* Cu5Pb (R32): DFT-HSE06 softest optical mode frequency at q = 0 (negative if unstable) 44.83 cm-1
* MgZn4Se2Te3 (R3m): PET-MAD-S 1.6+D3(BJ) (machine-learned potential) ΔE_f -0.78 eV per atom
* D022 VPt3, +2% biaxial strain parallel to (100): DFT-PBEsol average volume per atom 14.6 Å³/atom; vs experiment: unstrained VPt3 (I4/mmm): volume 14.58 Å³/atom (diffraction)
* GaAl3As2PSb (Pm): DFT (LDA) ΔE_f -0.37 eV per atom
* beta-GaSe, +2% biaxial strain parallel to (10-10): PBEsol+D3(BJ) elastic strain energy 4.069 meV atom⁻¹, mean in-plane stress (negative in compression) 1.471 GPa
* HfZrIr2As2 (P-4m2): r²SCAN+D3(BJ) average volume per atom 18.8 Å³/atom
* GaB3N4 (Cm): PET-OMAD-S (machine-learned potential) incompressibility 299 GPa
* GdSiO (C2/m): TM maximum site-projected spin moment 6.721 μB
* Sc2CuIn (P4/mmm), at 1 GPa: DFT-r2SCAN calculated band-gap energy 0.00 eV
* Pb2TeBr2 (R-3m): optB88-vdW incompressibility 23 GPa
* A15 V3Ge, -1.5% strain along [001], no Poisson relaxation: DFT-r2SCAN softest optical mode frequency at q = 0 (negative if unstable) 116.4 cm-1
* YLu3O8 (Cm): DFT-r2SCAN average volume per atom 12.3 Å³/atom
* In2SbTe (P4/mmm): DFT (LDA) ΔE_f -0.17 eV per atom
* Mg2GeO4 (Imma): vdW-DF-cx (remark: doubtful: it includes the strain energy of another functional's geometry) relative energy vs. the Fd-3m polymorph 26.14 meV atom⁻¹
* Cd2TeO (P-4m2): DFT-PBEsol average volume per atom 23.4 Å³/atom
* Mg2Zn2STe3 (Pm): DFT-PBEsol softest optical mode frequency at q = 0 (negative if unstable) 34.24 cm-1
* TaNbSi (Fmmm): r²SCAN+SOC D(E) averaged from about 0.2 eV below to about 0.2 eV above E_F 0.523 states/eV per atom
* Ag2Te (P2_12_12_1): PET-OMAD-S (machine-learned potential) Voigt–Reuss–Hill shear modulus 16.34 GPa, Young's modulus (Voigt–Reuss–Hill average) 45.10 GPa, ν_VRH 0.380, polycrystalline P-wave velocity 3.136 km s⁻¹, S-wave velocity of the polycrystalline material 1.379 km s⁻¹, elastic-constant Debye temperature T_D 165.1 K; vs experiment: Ag2Te (α, monoclinic, P21/c): Debye temperature 150 K (80 K)
* La2CuOsSi6 (Amm2): PET-OMAD-S (machine-learned potential) Voigt–Reuss–Hill shear modulus 42.26 GPa, Young's modulus (Voigt–Reuss–Hill average) 112.0 GPa, maximum phonon frequency at Γ (simulation cell) 391.8 cm-1, energy of mixing ΔE_mix (reference states: LaCuSi3 and LaOsSi3, both in space group I4mm) -30.49 meV atom⁻¹, ν_VRH 0.325, polycrystalline P-wave velocity 4.943 km s⁻¹
* Mg2YPd2 (I4/mmm): DFT-PBEsol incompressibility 82 GPa
* In2GaAl2N5 (Imm2): PET-MAD-S 1.6+D3(BJ) (machine-learned potential) incompressibility 181 GPa
* ScIn2GaN4 (C2/m), +3% biaxial strain in (010), no Poisson relaxation: DFT-r2SCAN mean nearest-neighbour distance 2.238 angstrom, d_min(Ga–first shell) 2.186 angstrom, longest Ga bond length in the first coordination shell 2.337 angstrom
* ZnCd4SSe4 (Imm2), +1.5% shear strain between [100] and [010]: MACE-MPA-0 (machine-learned potential) (remark: without LO-TO splitting) ω_max(Γ) 256 cm-1
* MgCd4S2Se3 (Imm2), +3% biaxial strain parallel to (001): DFT-PBEsol softest optical mode frequency at q = 0 (negative if unstable) 37.43 cm-1